DFT results

Within vdW-DF-cx, tetragonal AgNiZn$_2$ [P4/mmm] (on the lattice of RhNiZn2) is found to have a calculated band gap E$_g$ of 0.0 eV. monoclinic RuSi [P2$_1$/c] (on the lattice of CoSi) was studied in r²SCAN, where its electronic density of states near the Fermi level (within about 0.2 eV) equals 0.364 states/eV per atom. alpha-TiPt (+4.5% uniaxial strain along [001], other dimensions held) was studied in GGA-PBEsol, where its softest optical mode frequency at q = 0 (negative if unstable) equals 63.36 cm⁻¹. Within PET-MAD-S 1.6 (machine-learned potential), cubic TaIrSi [F$\bar{4}$3m] (remark: without LO-TO splitting) is found to have a highest-frequency Γ mode without LO–TO splitting of 303 cm⁻¹. Within r²SCAN, rhombohedral IrCu [R$\bar{3}$m] is found to have an electronic density of states near the Fermi level (within about 0.2 eV) of 1.101 states/eV per atom and an avg. Fermi velocity v$_F$ of 3.855 10⁵ m/s. cubic V$_3$Si (-3% uniaxial strain along [110]) was studied in r²SCAN, where its density equals 5.914 g/cm^3, its ⟨d$_{NN}$⟩ equals 2.368 Å, its minimum first-shell coordination distance d$_{min}$ of Si equals 2.586 Å, its longest Si bond length in the first coordination shell equals 2.628 Å and its average strain perpendicular to the loading direction equals 1.147 %. Experiment gives unstrained V3Si (A15, Pm-3n) a density of 5.7 g/cm³. hexagonal ordered Ag$_2$PtIn$_{0.5}$Al$_{0.5}$ [P$\bar{6}$m2] was studied in GGA-PBEsol, where its enthalpy of formation equals -0.2 eV atom⁻¹. Within r²SCAN, tetragonal Na$_2$ScGaS$_4$ [I$\bar{4}$] is found to have a V/N of 25 Å³ per atom. Within r²SCAN, Mn2AlB2 MAB phase [Cmmm] is found to have a V/N of 9 Å³ per atom. In experiments on it, the volume is 9.35 Å³/atom (diffraction). Within r²SCAN, monoclinic Hf$_2$ZrTi$_3$N$_6$ [C2/m] (-0.8% uniaxial strain along [100]) is found to have an electronic density of states near the Fermi level (within about 0.4 eV) of 0.384 states/eV per atom, an energy relative to the unstrained structure of 0.845 meV atom⁻¹ and an axial stress under uniaxial loading (tensile positive) of -3.222 GPa. orthorhombic Sn$_3$Si$_6$C [Imm2] (+2% biaxial strain in the (001) plane) was studied in HSE, where its V/N equals 22 Å³ per atom. monoclinic AgAuSe$_2$ [C2/m] was studied in HSE, where its calculated band gap E$_g$ equals 0.0 eV. Within r²SCAN, tetragonal PtPd$_2$Ga [P4/mmm] is found to have an enthalpy of formation of -0.5 eV atom⁻¹. Within LDA, orthorhombic ordered Ge$_{0.2}$Si$_{0.8}$C [Imm2] (remark: doubtful) is found to have a hole effective mass (harmonic mean over directions) of 0.544 mₑ. tetragonal CaRhSn$_5$ [P4/mmm] was studied in GGA-PBEsol, where its enthalpy of formation equals -0.4 eV atom⁻¹. tetragonal Ta$_2$MoRh [P4/mmm] was studied in GGA-PBEsol, where its enthalpy of formation equals -0.3 eV atom⁻¹.